Zr3BN (R32)
functional: LAK
remark: doubtful: it includes the strain energy of another functional's geometry
ΔH_f: -0.96 eV atom⁻¹

BaAg2As4 (Fddd)
functional: DFT-LDA
remark: doubtful: it includes the strain energy of another functional's geometry
ΔH_f: -0.24 eV atom⁻¹

RuAu3 (Cmmm)
functional: PET-MAD-S 1.6 (machine-learned potential)
ΔH_f: 0.34 eV atom⁻¹

AgCu2PS4 (I-42m)
functional: r²SCAN
ΔH_f: -0.36 eV atom⁻¹

chalcopyrite AuInS2
functional: GGA-PBEsol
ΔH_f: -0.30 eV atom⁻¹

K2SnZn2Te4 (C2/m)
functional: r2SCAN+SOC
ΔH_f: -0.73 eV atom⁻¹

Li3Lu3Zn2Ag (P-62m)
functional: vdW-DF-cx
remark: doubtful: it includes the strain energy of another functional's geometry
ΔH_f: -0.14 eV atom⁻¹

V3Zn (P4/mmm)
functional: HSE
ΔH_f: -0.02 eV atom⁻¹

YPd3Al2 (P6/mmm)
functional: GGA-PBEsol
ΔH_f: -0.89 eV atom⁻¹

K2AlTlI6 (R3)
functional: r²SCAN
ΔH_f: -1.22 eV atom⁻¹

AgGaTe2 (R-3m)
functional: r²SCAN
ΔH_f: -0.15 eV atom⁻¹
lab value: AgGaTe2 (I-42d): formation enthalpy -140.2 kJ/mol

PtSi (Cmcm)
functional: r2SCAN-L
ΔH_f: -0.49 eV atom⁻¹
lab value: PtSi (Pnma): formation enthalpy -120 kJ/mol (298.15 K)

CdPbSn2Te4 (P2/m)
functional: r²SCAN
ΔH_f: -0.35 eV atom⁻¹

Zr3S4Se2 (P3m1)
functional: rSCAN
remark: doubtful: it includes the strain energy of another functional's geometry
ΔH_f: -1.72 eV atom⁻¹

Sn2SiGeSe8 (P-1)
functional: HSE06+D3(BJ)
ΔH_f: -0.35 eV atom⁻¹

ZnZr3N4 (I4/mmm)
functional: DFT-LDA
ΔH_f: -1.68 eV atom⁻¹

Cd3Hg2Se5 (R3m)
functional: GGA-PBEsol
ΔH_f: -0.42 eV atom⁻¹

BaSrPdAl (R3m)
functional: r²SCAN
ΔH_f: -0.48 eV atom⁻¹

Sc5FeTe6 (P-31m)
functional: PET-OMat-S (machine-learned potential)
ΔH_f: -0.97 eV atom⁻¹

Sb3O4I (P4/mmm)
functional: DFT-LDA
ΔH_f: -1.37 eV atom⁻¹

Hf2SnSSe5 (P3m1)
functional: HSE06+D3(BJ)
ΔH_f: -1.23 eV atom⁻¹

TiMo5Si4 (P4/mmm)
functional: r²SCAN
ΔH_f: -0.11 eV atom⁻¹

Heusler TiNi2In
functional: GGA-PBEsol
ΔH_f: -0.38 eV atom⁻¹
lab value: formation enthalpy -114 kJ/mol (by high-temperature direct reaction calorimetry)

KCdP (P4/nmm)
functional: PET-OMat-S+D3(BJ) (machine-learned potential)
ΔH_f: -0.37 eV atom⁻¹

Ag2PtPd (P4/mmm)
functional: GGA-PBEsol
ΔH_f: 0.01 eV atom⁻¹

Sc3ZnN (P63/m)
functional: HSE
remark: doubtful: it includes the strain energy of another functional's geometry
ΔH_f: -0.96 eV atom⁻¹

CsKTe (F-43m)
functional: mBEEF
ΔH_f: -1.17 eV atom⁻¹

Cs2Au2Zn2TeSe3 (Cm)
functional: r2SCAN+D4
ΔH_f: -0.81 eV atom⁻¹

Co2Sn3 (P-3m1)
functional: HSE
ΔH_f: 0.26 eV atom⁻¹

Rb2CdGeS4 (I-4)
functional: HSE
ΔH_f: -0.95 eV atom⁻¹

TiW2N3 (Cm)
functional: SevenNet-0 (machine-learned potential)
ΔH_f: -0.68 eV atom⁻¹

TiRu2 (Fd-3m)
functional: SevenNet-0 (machine-learned potential)
ΔH_f: -0.21 eV atom⁻¹